{"formula": "Yb₂Al₃Sn₃", "sg": "Cmmm", "xc": "r²SCAN", "volume [Å³ per atom]": 21.9}
{"formula": "MnFe₃", "sg": "P6₃/mmc", "case": "NM calculation", "xc": "GGA-PBE", "volume [Å³ per atom]": 10.3}
{"formula": "CdOsF₆", "sg": "R-3", "xc": "r²SCAN", "volume [Å³ per atom]": 14.2}
{"formula": "LiFe₃O₅", "sg": "P2₁", "xc": "r²SCAN", "volume [Å³ per atom]": 13.2}
{"formula": "CaOsRh₂B₂", "sg": "Cmmm", "xc": "r²SCAN", "volume [Å³ per atom]": 13.1}
{"formula": "Fe4HgBi12", "sg": "Im-3", "xc": "GGA-PBE", "volume [Å³ per atom]": 26.9}
{"formula": "Li3Mn2Cr3Se8", "sg": "P-3m1", "xc": "r2SCAN+rVV10", "volume [Å³ per atom]": 18.3}
{"formula": "NaLaBe₄N₄", "sg": "I4/mcm", "xc": "r2SCAN+rVV10", "volume [Å³ per atom]": 11.2}
{"formula": "BeSnGeO4", "sg": "Cm", "xc": "r²SCAN", "volume [Å³ per atom]": 13.1}
{"formula": "BaThO₃", "sg": "I4/mcm", "xc": "r²SCAN", "volume [Å³ per atom]": 18.4, "observed": "BaThO3 (Pm-3m): volume 17.98 Å³/atom (diffraction)"}
{"formula": "Na₂Mn₃O₇", "sg": "P-1", "xc": "r2SCAN+rVV10", "volume [Å³ per atom]": 11.1, "observed": "volume 11.43 Å³/atom (diffraction)"}
{"formula": "EuAl2H8", "sg": "C2/m", "xc": "r²SCAN", "volume [Å³ per atom]": 12.2}
{"formula": "BaSr₂RhO₅", "sg": "Immm", "xc": "r²SCAN", "volume [Å³ per atom]": 15.1}
{"formula": "CsScO₂", "sg": "Cmce", "xc": "r²SCAN", "volume [Å³ per atom]": 22.2}
{"formula": "KPtTe₂", "sg": "C2/m", "xc": "GGA-PBE", "volume [Å³ per atom]": 33.0}
{"formula": "AgI", "sg": "F-43m", "xc": "GGA-PBE", "volume [Å³ per atom]": 36.4, "observed": "volume 34.31 Å³/atom (diffraction)"}